| compound | symmetry | case | functional | remark | result | expt. |
|---|---|---|---|---|---|---|
| TiSe (titanium monoselenide) | No. 194 | under uniaxial strain of -1% in the [0001] direction | LDA | - | density of states within about 0.2 eV of the Fermi level 0.631 states/eV per atom; mean Fermi velocity 2.366 10⁵ m/s; energy relative to the unstrained cell 1.562 meV/atom; uniaxial stress, positive in tension -1.845 GPa | - |
| Sc$_2$RuMg$_2$ | No. 139 | - | HSE06 | - | lowest optical phonon at the zone centre (negative if imaginary) 120.2 cm⁻¹ | - |
| BaVPO$_6$ | No. 149 | - | PBEsol | without LO-TO splitting | top optical phonon 764 cm-1 | - |
| triclinic H2AlCl5 | P1 | - | LDA | doubtful | hole mass (harmonic mean over directions) 1.859 m_e | - |
| LaLiOSe | No. 129 | - | r2SCAN | without LO-TO splitting | top optical phonon 487 cm-1 | - |
| Sc$_3$As$_2$S | No. 71 | under biaxial strain of -3% in the (100) plane | r2SCAN | without LO-TO splitting | top optical phonon 322 cm-1 | - |
| Ti$_3$MoC$_3$N | No. 38 | - | r2SCAN | - | density 6.010 g/cm³; mean distance to the nearest neighbour 2.125 Å; lattice constant a 3.034 Å; lattice constant b 6.098 Å; lattice constant c 8.650 Å; mean distance from the Mo site to its 6 nearest neighbours 2.165 Å | - |
| Lu$_2$NS | No. 194 | - | PET-OMat-S (machine-learned potential) | - | shear modulus (Hill average) 85.31 GPa; Young's modulus (Hill average) 207.7 GPa; elastic constant C11 230.8 GPa; elastic constant C12 62.22 GPa; elastic constant C13 71.97 GPa; elastic constant C33 229.4 GPa | - |
| SiO$_2$ (silica) | No. 9 | under biaxial strain of +0.8% in the (010) plane | HSE06+BSE | - | binding energy of the lowest direct exciton 1.312 eV; refractive index at 589 nm with excitons 1.534 | unstrained SiO2 (tridymite, Cc): refractive index = 1.47 (at 589 nm, average over directions); unstrained SiO2 (α-quartz, P3121): exciton binding energy = 0.6 eV (single crystal, approximate, absorption edge minus first exciton peak) |
| Ti$_6$SnPb | No. 38 | - | HSE06 | - | energy of formation -0.2 eV/atom | - |
| MgTi$_5$ | No. 187 | - | PBEsol | - | volume 17 Å³/atom | - |
| ordered AlP$_{0.8}$Sb$_{0.2}$ | No. 44 | at the lattice parameters of Ga$_5$P$_4$Sb | PBEsol | without LO-TO splitting | top optical phonon 446 cm-1 | - |
| Hf$_2$SnS$_4$Se$_2$ | No. 164 | - | HSE06+D3 | - | volume 24 Å³/atom | - |
| ThNBr | P4/nmm | - | HSE06 | - | calculated band gap 3.5 eV | - |
| Sn$_4$PbGeSi$_2$ | No. 8 | under biaxial strain of +3% in the (001) plane | PBEsol | - | volume 31 Å³/atom | - |
| ordered ScNiGe$_{0.5}$Si$_{0.5}$ | No. 187 | - | HISS | doubtful | density of states within about 0.2 eV of the Fermi level 0.383 states/eV per atom | - |
| MgScSn$_2$ | No. 123 | - | MACE-MPA-0 (machine-learned potential) | - | volume 23 Å³/atom | - |
| In3BP4 | Pmm2 | - | PBEsol | without LO-TO splitting | top optical phonon 649 cm-1 | - |
| 4H-SiC | P63mc | - | RS-DDH | - | calculated band gap 3.3 eV | band gap = 3.26 eV (4H, 300 K) |
| Ac2SH4 | R-3m | - | TM | - | volume 16 Å³/atom | - |
| ordered Mg$_{0.2}$Zn$_{0.8}$Se$_{0.4}$Te$_{0.6}$ | No. 160 | under uniaxial strain of -2% in the [1$\bar{1}$00] direction | r2SCAN | - | volume 27 Å³/atom | - |
| Rh$_3$Zn$_2$Sb | No. 164 | - | HSE06 | - | elastic constant C33 306.9 GPa; elastic constant C44 59.83 GPa; Poisson's ratio (Hill average) 0.335; longitudinal speed of sound in a polycrystal 5.144 km/s; transverse speed of sound in a polycrystal 2.565 km/s; elastic Debye temperature 351.8 K | - |
| SrAg$_2$SiS$_3$Se | No. 1 | - | PBEsol | - | bulk modulus 51 GPa | - |
| W$_4$Nb$_3$ | No. 166 | - | r2SCAN | - | density 14.41 g/cm³; mean distance to the nearest neighbour 2.743 Å; lattice constant a 4.540 Å; lattice constant c 19.64 Å; mean distance from the W site to its 8 nearest neighbours 2.779 Å | - |
| ordered GaAs$_{0.625}$Sb$_{0.375}$ | No. 160 | - | HSE06 | - | calculated smallest direct gap 0.180 eV | - |
| Zn$_2$CuAs | No. 225 | - | PBEsol | - | lowest optical phonon at the zone centre (negative if imaginary) 69.81 cm⁻¹ | - |
| LiAgGa$_2$Se$_3$Te | No. 1 | - | N12 | doubtful: it includes the strain energy of another functional's geometry | energy of formation -0.6 eV/atom | - |
| NaCaScF$_6$ | No. 143 | - | PET-MAD-S 1.6 (machine-learned potential) | without LO-TO splitting | top optical phonon 463 cm-1 | - |
| A7 antimony | - | - | HSE06+D3(BJ) | - | volume 29 Å³/atom | volume = 30.14 Å³/atom (diffraction) |
| Na$_2$YBiSe$_4$ | No. 10 | - | r2SCAN | - | volume 26 Å³/atom | - |
| ordered HgS$_{0.25}$Se$_{0.75}$ | No. 115 | - | Stillinger-Weber (force field) | - | elastic constant C44 24.15 GPa; Poisson's ratio (Hill average) 0.339; longitudinal speed of sound in a polycrystal 3.174 km/s; transverse speed of sound in a polycrystal 1.567 km/s; elastic Debye temperature 173.8 K | - |
| K$_3$Ag$_3$Sb$_2$ | No. 166 | - | r2SCAN | - | mean electron mass 0.29 m_e | - |